{"compound": "cubic Sr2HfZrO6", "space_group": "#225", "method": "HSE06@PBE", "calculated energy gap [eV]": 5.37}
{"compound": "monoclinic ZrSi5N8", "space_group": "#6", "system": "in the GeSi5N8 lattice", "method": "HSE06@PBE", "calculated energy gap [eV]": 4.35}
{"compound": "orthorhombic Pb2FeNbO6", "space_group": "#25", "system": "ferromagnetically ordered", "method": "DFT-PBEsol", "calculated energy gap [eV]": 0.00, "observed": "PbFe0.5Nb0.5O3 (perovskite, Cm): band gap = 2.55 eV (powder, UV-Vis spectroscopy)"}
{"compound": "orthorhombic InCl2", "space_group": "#52", "method": "HSE06@PBE", "calculated energy gap [eV]": 3.47}
{"compound": "SnSe2", "system": "sheet", "method": "HSE06@PBE", "calculated energy gap [eV]": 1.44}
{"compound": "CuAu-I ordered In0.5Ga0.5As", "system": "+1.6% isotropic strain within the (001) plane", "method": "PBEsol+SOC", "calculated energy gap [eV]": 0.00, "observed": "In0.5Ga0.5As (alloy): band gap = 0.8 eV (polycrystal, 100 K, direct, n = 5e16 to 2.5e18 cm-3, photoconductivity)"}
{"compound": "tetragonal ordered Zr0.5Ti0.5N", "space_group": "#123", "system": "+2.25% isotropic strain within the (100) plane", "method": "DFT-PBEsol", "calculated energy gap [eV]": 0.00}
{"compound": "orthorhombic BaZrO3", "space_group": "#63", "system": "in the SrZrO3 lattice", "method": "HSE06@PBE", "calculated energy gap [eV]": 5.29, "observed": "unstrained BaZrO3 (cubic perovskite, Pm-3m): band gap = 5.33 eV"}